Ta₂Ru₃ (space group No. 139)
functional: r2SCAN
shear modulus: 92 GPa
Young's modulus: 245 GPa

trimagnesium diantimonide (space group No. 142)
functional: r2SCANh
volume: 29.3 Å³ per atom
measured: Mg3Sb2 (P-3m1): volume = 26.18 Å³/atom (diffraction)

LiCa2CuSeS2 (space group R3m)
functional: AFQMC on cohesion (with the RPA's size correction)
cohesive energy by AFQMC: 4.25 eV per atom
share of the cohesive energy that comes from correlation: 32 %

CuAuTa₂Se₅ (space group No. 11)
functional: r2SCAN+rVV10
volume: 21.2 Å³ per atom

ScTi₃N₅ (space group No. 8)
functional: r2SCAN+rVV10
energy of formation: -1.82 eV per atom

Ta₃W (space group No. 123)
functional: r2SCAN
energy of formation: -0.05 eV per atom

SrCoSb₂S₅ (space group No. 19)
functional: r2SCAN+rVV10
largest atomic moment: 2.40 μB
magnetisation: 0.00 T
lead of parallel spins over the best other order: -28 meV per magnetic atom

Ti₅V₂MnC₈ (space group No. 139)
functional: r2SCAN
shear modulus: 205 GPa
Young's modulus: 493 GPa

CaAu₂Al (space group No. 62)
functional: r2SCAN
volume: 20.4 Å³ per atom

GeIr₂O₆ (space group No. 136)
functional: r2SCAN
energy of formation: -1.19 eV per atom

AcFeNi₂ (space group No. 166), (101̄4) slab
functional: PBEsol
work function: 3.40 eV

Ru2VSi (space group Fm-3m)
functional: r2SCAN
bulk modulus: 274 GPa